Calculated properties

At the PBEsol+SOC level, Ba2CrVSO5 (I4mm) (remark: not the ground state) shows a net spin moment of 0.30 Bohr magnetons per atom.
According to MS0, Pr$_2$Ti$_2$O$_5$S$_2$ (I4/mmm, No. 139) has a net spin moment of 0.36 Bohr magnetons per atom.
According to DFT-LDA, CoCu (Pm$\bar{3}$m, No. 221) has a net spin moment of 0.70 Bohr magnetons per atom.
At the r2SCAN+SOC level, Fe$_5$Ni (P4/mmm, No. 123) (remark: not the ground state) shows a net spin moment of 2.41 Bohr magnetons per atom.
According to MS-PBEl, W$_2$CoIr$_3$ (R$\bar{3}$m, No. 166) (on the lattice of Nb2CoIr3) has a net spin moment of 0.33 Bohr magnetons per atom.
As measured, CrPt3 (Pm-3m) has a net moment of 0.63 μB/atom (from the magnetisation, on an annealed alloy). According to r2SCAN+SOC, Cu3Au-type CrPt$_3$ (+0.75% biaxial strain in the (001) plane) has a net spin moment of 0.76 Bohr magnetons per atom.
At the DFT-LDA level, MnPd$_2$Cu (Fm$\bar{3}$m, No. 225) shows a net spin moment of 1.11 Bohr magnetons per atom.
At the HSE06 hybrid DFT level, Ba$_2$CrNbSO$_5$ (I4mm, No. 107) (remark: not the ground state) shows a net spin moment of 0.30 Bohr magnetons per atom.
At the WC level, MnIr$_3$ (P4/mmm, No. 123) (+1.5% biaxial strain in the (110) plane) (remark: not the ground state) shows a net spin moment of 0.00 Bohr magnetons per atom.
According to GGA-PBEsol, ZnNi$_2$Cu$_3$ (P6/mmm, No. 191) (on the lattice of MgNi2Cu3) has a net spin moment of 0.00 Bohr magnetons per atom.
According to HSE06 hybrid DFT, ThCr2Si2-type GdIr$_2$Si$_2$ (-1% biaxial strain in the (001) plane) has a net spin moment of 0.00 Bohr magnetons per atom.
According to HSE12s, Ba2CaRuSe6 (I4/m) has a net spin moment of 0.00 Bohr magnetons per atom.
In experiments on Co (P63/mmc), the saturation moment per atom is 1.72 μB (bulk). According to GGA-PBEsol, hcp Co (P6$_3$/mmc, No. 194) has a net spin moment of 1.58 Bohr magnetons per atom.
At the GGA-PBEsol level, Fe$_2$Si (P$\bar{3}$m1, No. 164) shows a net spin moment of 0.67 Bohr magnetons per atom.
At the BLYP+SOC level, PtNi5 (P4/mmm) shows a net spin moment of 0.54 Bohr magnetons per atom.
At the HSE06 hybrid DFT level, V2CrS6 (P-31m) shows a net spin moment of 0.45 Bohr magnetons per atom.